Calculated properties

Crystal  Space group  System  experimental value  Theory  Remark  Cell volume per atom [Å3/atom]
ordered Rb0.8K0.2H  No. 166  -  -  PET-MAD-S 1.6 (machine-learned potential)  -  25.8
SnZr3  No. 221  -  SnZr3 (Pm-3n): volume = 22.31 Å³/atom (diffraction)  HISS  -  22.3
SnGaAlMgAs4  No. 82  P = 3 GPa  -  HISS  -  23.8
ScCu3Al2O6  P-3m1  -  -  PET-MAD-S 1.6 (machine-learned potential)  -  10.9
rock salt SnSb  -  -  volume = 28.79 Å³/atom (diffraction)  HSE06  -  28.6
In3CdBa  No. 119  +1% axial strain in the [100] direction  -  HISS  -  29.4
ordered LiGaSe0.5Te1.5  No. 5  -  -  PET-OMat-S (machine-learned potential)  -  29.0
CdPd2Pt2  No. 71  -  -  r²SCAN+D3(BJ)  -  15.5
Si5C3  No. 160  -2% axial strain in the [0001] direction  -  non-SCC DFTB (tight binding)  doubtful: it relaxed to a cell whose proportions differ from the given one's by over 8%  14.8
ordered Cd0.75Hg0.25SbAs  No. 160  +3% equibiaxial strain in (0001)  -  CHGNet 0.3.0 (machine-learned potential)  doubtful: it relaxed to a cell whose proportions differ from the given one's by over 8%  28.2
CoV3Hf2  No. 166  -  -  PBEsol  -  15.1
WVNb2  No. 225  -  -  HSE06  -  16.1
GaAl2Zn6V3  No. 12  -  -  PBEsol  -  13.5
In2B4P3Sb3  No. 156  -  -  PBEsol  -  19.1
RhRbCs2F6  No. 148  -  -  PET-MAD-S 1.6 (machine-learned potential)  doubtful  19.7
Ac4N2Te3  No. 12  -  -  r²SCAN  -  32.3
Ni2La2O3N  No. 69  -  -  HSE06  -  13.1
AlNaAsH  No. 186  P = 9 GPa  -  r²SCAN  -  15.6
NbHf2C3  No. 164  -0.8% axial strain in the [0001] direction  -  HSE06  -  11.9
Ti4Ni4In2SbP  I-4  -  -  HSE06  -  16.1
Li3SbS4  No. 215  -  -  HSE06  -  21.7
Ba2Rh2Ga  R-3m  -  -  r²SCAN+SOC  -  33.0
AlB2-type Zn2Sc  -  -3% equibiaxial strain in (0001)  -  LDA  -  15.5
LiH2I  P21/m  -  -  rVV10  -  19.2
L12 Pd3Fe  -  P = 7.5 GPa  -  MS-PBEl  -  13.7
SnCaF6  No. 225  P = 4 GPa  -  SG4  -  17.9
YBaNO  No. 123  -  -  PBEsol  -  17.6
Ni3RuLu2  No. 166  -1.2% equibiaxial strain in (10-10)  -  WC  -  14.5
MgTe  Fm-3m  -  MgTe (P63mc): volume = 32.42 Å³/atom (diffraction)  vdW-DF3-opt1  -  26.0
BiBa2KO  No. 123  -  -  HSE06  -  31.4
BeCdO2  Pmn21  -  -  BLYP  -  11.0
Ag3RuSc4  No. 123  -  -  PBEsol  -  18.4